Simulation summary

La2S3 [Pnma, No. 62] | r2SCAN+D3 | calculated band gap 1.31 eV; vs experimental value: La2S3 (phase not stated): band gap = 2.7 eV
Cs2HgSe2 [Pbam, No. 55], on the r2SCAN+rVV10 structure | LC-ωPBE | calculated band gap 7.62 eV; vs experimental value: optical gap = 2.9 eV (powder, diffuse reflectance onset)
rutile (TiO2), on the r2SCAN structure | PBEsol with its own U and V | calculated band gap 3.16 eV; vs experimental value: band gap = 3.0 eV (rutile)
half-Heusler TiPtSn [F-43m, No. 216] | GGA-PBE | calculated band gap 0.78 eV
Ba4B11O20F [Cmc21, No. 36] | HSEsol | calculated band gap 6.70 eV
cubic Rb2S | HSEsol | calculated band gap 2.93 eV
TlAsS2 [P21/c, No. 14], on the r2SCAN+rVV10 structure | evGW0 | calculated band gap 2.62 eV; vs experimental value: band gap = 1.8 eV (lorandite)
Ag2WO4 [Pnn2, No. 34], on the r2SCAN structure | HSE | calculated band gap 2.90 eV; vs experimental value: optical gap = 3.22 eV (at an unstated temperature, on a commercial sample)
IrAs3 [Im-3] | vdW-DF2 | calculated band gap 0.00 eV
full-Heusler Ru2VSi | HSE06+D3 | calculated band gap 0.00 eV
Bi2I4O13 [P212121, No. 19] | B3LYP | calculated band gap 4.97 eV
β-PbO2 [P42/mnm] | r2SCANh | calculated band gap 0.00 eV; vs experimental value: optical gap = 1.7 eV (β)
Ba2ZnV2O8 [P21/c, No. 14], on the r2SCAN structure | HSE | calculated band gap 5.15 eV
K3B6O10Cl [R3m, No. 160], on the r2SCAN structure | evGW0 | calculated band gap 9.32 eV
AuTeI [P21/c, No. 14] | r2SCAN0 | calculated band gap 2.29 eV; vs experimental value: optical gap = 0.9 eV (approximate value, spectral reflectance)
rock-salt CsF | r2SCANh | calculated band gap 7.06 eV; vs experimental value: band gap = 9.8 eV (NaCl structure)